Compound  Space group  System  experiment  Method  Remark  Result
As1 Ba1 Ge1(11-20) slab  No. 187  9.2 Å film  -  r2SCAN+SOC  -  work function 3.13 eV
Al3 Ir1(100) slab  No. 136  16.3 Å film  -  v2-sregTM  -  density of states within about 0.2 eV of the Fermi level 0.355 states/eV per atom
NbMn2S6  C2/m  -  -  DFT-LDA  doubtful: it includes the strain energy of another functional's geometry  formation energy -0.90 eV per atom
ErFe2B2  I4/mmm  (100) surface, 7.1 Å film  -  PBEsol+DMFT  -  largest lasting moment of a d shell in the paramagnet 0.986 μB; largest instantaneous moment of a d shell 1.906 μB; mass enhancement of the quasiparticles 2.200
Sc1 Sn1 Zn1  No. 62  neutral antisite zinc on the tin sublattice, 24-atom cell  -  HSE06 hybrid DFT  -  density of states within about 0.4 eV of the Fermi level 0.421 states/eV per atom
r-BN  -  neutral interstitial hydrogen atom, 64-atom cell, B-rich  -  DFT-LDA  doubtful: it includes the strain energy of another functional's geometry  formation energy 2.79 eV
ordered Si<sub>0.5</sub>Ge<sub>0.5</sub>  No. 187  neutral germanium vacancy (site 1 of 3), 36-atom cell  -  DFT (PBEsol)  doubtful: the moment doesn't fit the electron count, so bands are partly filled on this k-mesh  net spin moment of the cell 0.665 μB; largest spin moment on one atom 0.065 μB
Cu2 Ge1 O4  No. 15  -  Cu2 Ge1 O4 (I41/amd): ordered moment = 0.89 μB (for Cu, 2 K, neutron powder diffraction)  HSE03  -  calculated widest gap near the Fermi level 2.917 eV; calculated gap between filled and empty levels 2.917 eV; largest spin moment on one atom 0.760 μB
ordered Cd<sub>0.4</sub>Zn<sub>0.6</sub>Se  No. 160  -  -  HSE06 hybrid DFT  -  lattice constant a 4.147 Å; lattice constant c 51.20 Å
CaFeO2Cl  C2/m  (100) surface, 14.1 Å film  -  r2SCAN meta-GGA  not the ground state  magnetic moment 0.87 μB per atom
Al2 C1 Ti6(111) slab  No. 225  18.9 Å film  -  BEEF-vdW  doubtful  work function 4.44 eV
ordered Mg<sub>0.75</sub>Cd<sub>0.125</sub>Zn<sub>0.125</sub>O  No. 65  substitutional calcium impurity at the magnesium site (site 2 of 2), 1 in 12  -  DFT (PBEsol)  -  substitution energy 0.07 eV
Co1 Ge2 Ni1 Pd2  No. 115  -  -  r2SCAN meta-GGA  -  density 9.785 g/cm³; mean distance to the nearest neighbour 2.381 Å; mean distance from Ni to its 8 nearest neighbours 2.440 Å; mean distance from Co to its 8 nearest neighbours 2.440 Å
Ti2Ni3Cu  P-3m1  neutral Ni-on-Ti antisite, 36-atom cell, from the pure elements  -  DFT (PBEsol)  doubtful: a reported test of magnetic order or of stability may not show what is said of it  formation energy 0.06 eV
B1 Ge1 Nb2  No. 194  -  -  r2SCAN meta-GGA  -  lattice constant a 3.298 Å; lattice constant c 12.65 Å
Sc8 Se1 Si3 Te4  No. 166  substitutional bismuth impurity at the scandium site (next to 3 Si and 3 Te), 1 in 16  -  optB88-vdW  doubtful: it includes the strain energy of another functional's geometry  substitution energy 2.77 eV
triclinic NbS<sub>3</sub>  -  -  band gap = 1.0 eV (photoconduction edge)  HSE06+D3  -  calculated band gap 1.17 eV
TiMoSi3C5  P3m1  -  -  HSE12s  -  density of states within about 0.4 eV of the Fermi level 0.237 states/eV per atom
C2 Ge1 Hf4 P1  No. 187  substitutional boron impurity at the carbon site, 1 in 8  -  HISS  -  density of states within about 0.4 eV of the Fermi level 0.234 states/eV per atom
NbMo4  I4/m  -  -  HSE06 hybrid DFT  -  calculated band gap 0.00 eV
ordered Zr<sub>0.5</sub>Ti<sub>0.5</sub>Te<sub>2</sub>  No. 10  -  -  optB88-vdW  -  density of states within about 0.4 eV of the Fermi level 0.476 states/eV per atom
Al4TiGeO10  Amm2  Si substituting for Al (site 2 of 2), 25% Si  -  DD-RSH-CAM  -  calculated gap between filled and empty levels 0.000 eV
Ru1 Sn2  No. 140  -  volume = 19.37 Å³/atom (diffraction)  PET-MAD-S 1.6 (machine-learned potential)  -  volume 19.5 Å³ per atom
B1 Ga2 In1 N1 P3  No. 1  -  -  MACE-MPA-0 (machine-learned potential)  -  shear modulus (Hill average) 33.67 GPa; Young's modulus (Hill average) 88.11 GPa; highest zone-centre vibration of the computed cell 586.3 cm⁻¹; energy of mixing from Ga3BNP3 and In3BNP3 in the Cm structure 17.58 meV/atom; Poisson's ratio (Hill average) 0.308; longitudinal speed of sound in a polycrystal 5.162 km/s